cubic La3CoSn (space group Pm-3m, no. 221), biaxial ε∥ = +0.8%, (111) plane by SevenNet-l3i5 (machine-learned potential) (remark: without LO-TO splitting) -> top optical phonon 150 cm⁻¹
Sn2Pb2CGe3 (space group Pmm2) by r2SCAN meta-GGA (remark: without LO-TO splitting) -> top optical phonon 403 cm⁻¹
tetragonal TiNiPd2 (space group P4/mmm, no. 123) by EAM (force field) (remark: without LO-TO splitting) -> top optical phonon 277 cm⁻¹
orthorhombic WRh2 (space group Cmcm, no. 63) by r2SCAN meta-GGA (remark: without LO-TO splitting) -> top optical phonon 242 cm⁻¹
rhombohedral ordered AlTe0.25Se0.25S0.5 (space group R3m, no. 160) by rev-vdW-DF2 (remark: without LO-TO splitting) -> top optical phonon 456 cm⁻¹
RhPtAl2 (space group I4/mmm) by DFT (PBEsol) (remark: without LO-TO splitting) -> top optical phonon 340 cm⁻¹
monoclinic Cd2HfO4 (space group C2/m, no. 12), biaxial ε∥ = +2.25%, (001) plane by r2SCAN meta-GGA (remark: without LO-TO splitting) -> top optical phonon 676 cm⁻¹
hexagonal LiCuS (space group P63/mmc, no. 194) by HSE03 (remark: without LO-TO splitting) -> top optical phonon 359 cm⁻¹
rhombohedral La2Rh3Ge (space group R-3m, no. 166) by HSEsol (remark: without LO-TO splitting) -> top optical phonon 262 cm⁻¹
tetragonal BeMgZn2Te4 (space group P-42m, no. 111) by DFT (PBEsol) (remark: without LO-TO splitting) -> top optical phonon 417 cm⁻¹
tetragonal CaRu2P2 (space group I4/mmm, no. 139) by r2SCAN meta-GGA (remark: without LO-TO splitting) -> top optical phonon 381 cm⁻¹
monoclinic In2O3 (space group C2/m, no. 12), [100] axis strained uniaxially by -1.5% by DFT (PBEsol) (remark: without LO-TO splitting) -> top optical phonon 645 cm⁻¹ [observed: In2O3 (Ia-3): highest zone-centre phonon = 636 cm⁻¹ (at 10 K, by Raman spectroscopy, on a single crystal)]
GaAsSSe3 (space group P1), on the lattice of InAsSSe3 by PET-MAD-S 1.6 (machine-learned potential) (remark: without LO-TO splitting) -> top optical phonon 363 cm⁻¹
tetragonal Fr2NaGaCl5F (space group I4mm, no. 107) by r2SCAN meta-GGA (remark: without LO-TO splitting) -> top optical phonon 449 cm⁻¹
tetragonal Y2IrCuC (space group P4/mmm, no. 123) by PET-OMat-S (machine-learned potential) (remark: without LO-TO splitting) -> top optical phonon 878 cm⁻¹
tetragonal Rb2ZnGeSe4 (space group I-42m, no. 121) by DFT (PBEsol) (remark: without LO-TO splitting) -> top optical phonon 278 cm⁻¹
beta-Ga2O3 (space group C2/m) by r2SCAN meta-GGA (remark: without LO-TO splitting) -> top optical phonon 761 cm⁻¹ [observed: highest zone-centre phonon = 766.7 cm⁻¹ (monoclinic beta, single crystal, 300 K, Raman scattering)]
Zr4LiCu (space group Cmmm) by DFT (PBEsol) (remark: without LO-TO splitting) -> top optical phonon 415 cm⁻¹
cubic Cd2AgSn (space group F-43m, no. 216) by PET-OMAD-S (machine-learned potential) (remark: without LO-TO splitting) -> top optical phonon 105 cm⁻¹
cubic RhGa (space group Pm-3m, no. 221), lattice fixed to that of CoGa by PET-OMat-S (machine-learned potential) (remark: without LO-TO splitting) -> top optical phonon 264 cm⁻¹
cubic Pd3Ge (space group Pm-3m, no. 221) by HSE06 hybrid DFT (remark: without LO-TO splitting) -> top optical phonon 225 cm⁻¹
orthorhombic VNO2F6 (space group Cmmm, no. 65), under an applied pressure of 4 GPa by PET-OMat-S+D3(BJ) (machine-learned potential) (remark: without LO-TO splitting) -> top optical phonon 2461 cm⁻¹
rhombohedral ordered LaP0.5As0.5 (space group R-3m, no. 166) by r2SCAN meta-GGA (remark: without LO-TO splitting) -> top optical phonon 235 cm⁻¹
Cu3Au-type Ni3In by DFT (PBEsol) (remark: without LO-TO splitting) -> top optical phonon 257 cm⁻¹
hexagonal Ta2NbN3 (space group P63/mmc, no. 194) by PET-MAD-S 1.6 (machine-learned potential) (remark: without LO-TO splitting) -> top optical phonon 545 cm⁻¹
tetragonal CuCd2GaTe4 (space group I-42m, no. 121) by HSE06 hybrid DFT (remark: without LO-TO splitting) -> top optical phonon 195 cm⁻¹
tetragonal Ag2AlBS4 (space group I-4, no. 82), biaxial ε∥ = +0.75%, (001) plane by DFT (PBEsol) (remark: without LO-TO splitting) -> top optical phonon 613 cm⁻¹
monoclinic SrHfV2O8 (space group C2/m, no. 12), [001] axis strained uniaxially by +0.75% by DFT (PBEsol) (remark: without LO-TO splitting) -> top optical phonon 960 cm⁻¹
sulvanite Cu3NbS4 (space group P-43m, no. 215) by r2SCAN meta-GGA (remark: without LO-TO splitting) -> top optical phonon 433 cm⁻¹ [observed: highest zone-centre phonon = 440 cm⁻¹ (infrared reflectivity)]
tetragonal TiPd2 (space group I4/mmm, no. 139), [001] axis strained uniaxially by -3% by HSE06 hybrid DFT (remark: without LO-TO splitting) -> top optical phonon 224 cm⁻¹
CH2N4 (space group P1), at 4 GPa by r2SCAN+D3(BJ) (remark: without LO-TO splitting) -> top optical phonon 3341 cm⁻¹
cubic RuAgGaAl (space group F-43m, no. 216) by MACE-MPA-0 (machine-learned potential) (remark: without LO-TO splitting) -> top optical phonon 242 cm⁻¹